Computed values

ScZrCo4 (F-43m, cubic) by SCAN+rVV10 → electronic DOS in a window of about ±0.2 eV centered on the Fermi energy 1.003 states/eV per atom
D03 Fe3Ge, +3% (110) biaxial strain, out-of-plane dimension fixed by WC → electronic DOS in a window of about ±0.2 eV centered on the Fermi energy 0.910 states/eV per atom, average Fermi velocity 3.140 10⁵ m/s, spin polarisation of the electronic states near the Fermi level -29.27 %, maximum spin magnetic moment on a single atom 2.575 Bohr magnetons; vs measured: unstrained Fe3Ge (Pm-3m): ordered moment = 2.2 μB (for Fe, magnetization and Mossbauer spectroscopy)
TiNi2Al3 (P-3m1), on the lattice of CoNi2Al3 by DFT-r2SCAN → electronic DOS in a window of about ±0.2 eV centered on the Fermi energy 0.465 states/eV per atom, unscreened plasma energy averaged over polarisation directions 4.675 eV, unscreened plasma energy in the basal plane 4.323 eV, bare c-axis plasma frequency ω_p,c 5.309 eV, direction-averaged resistivity scaling figure of merit (ρ_0λ) 10.72 10⁻¹⁶ Ω m², in-plane ρλ product 12.22 10⁻¹⁶ Ω m²
CaMg2La (Fm-3m, cubic) by BLYP → electronic DOS in a window of about ±0.2 eV centered on the Fermi energy 1.012 states/eV per atom, average Fermi velocity 3.288 10⁵ m/s
LaPdMnGe2 (I-4m2, tetragonal), +2% isotropic strain within the (110) plane by AM05+SOC → electronic DOS in a window of about ±0.2 eV centered on the Fermi energy 0.487 states/eV per atom, maximum spin magnetic moment on a single atom 3.532 Bohr magnetons, max. abs. orbital moment on a single atom 0.014 Bohr magnetons
ordered Hf0.25Zr0.75N (Pm-3m, cubic) by DFT-HSE06 → electronic DOS in a window of about ±0.2 eV centered on the Fermi energy 0.257 states/eV per atom
BaCuInSn2 (Imm2, orthorhombic) by DFT-HSE06 → electronic DOS in a window of about ±0.2 eV centered on the Fermi energy 0.236 states/eV per atom
rock-salt NbC (Fm-3m, cubic), +2.25% uniaxial strain parallel to [111] by BEEF-vdW → electronic DOS in a window of about ±0.2 eV centered on the Fermi energy 0.382 states/eV per atom, average Fermi velocity 7.732 10⁵ m/s, strain-induced change in total energy 6.969 meV/atom, longitudinal stress in uniaxial tension (+) or compression (−) 9.219 GPa
Ti2ZnAl (I4/mmm, tetragonal) by mBEEF → electronic DOS in a window of about ±0.2 eV centered on the Fermi energy 0.873 states/eV per atom, average Fermi velocity 3.517 10⁵ m/s
SrLaIr4 (F-43m, cubic) by DFT-HSE06 → electronic DOS in a window of about ±0.2 eV centered on the Fermi energy 0.767 states/eV per atom
Ti4PtZn (P4/mmm, tetragonal) by DFT-HSE06 → electronic DOS in a window of about ±0.2 eV centered on the Fermi energy 0.456 states/eV per atom
NbMo4Pt2Cu (P-4m2, tetragonal) by DFT-r2SCAN → electronic DOS in a window of about ±0.2 eV centered on the Fermi energy 0.721 states/eV per atom